DFT results

Crystal & Symmetry & Case & observed & Functional & Remark & Result \\
\hline
double perovskite LiLa$_{2}$RuO$_{6}$ & - & - & ordered moment 2.2 μB (for Ru, give or take 0.2, by neutron diffraction) & r2SCAN+rVV10 & not the ground state & largest atomic spin magnetic moment 1.736 Bohr magnetons \\
tungsten molybdenum telluride WMoTe$_{4}$ & Cmm2 & 2D sheet, 2 layers thick & - & r2SCAN+rVV10 & - & CBM depth below vacuum 3.83 eV \\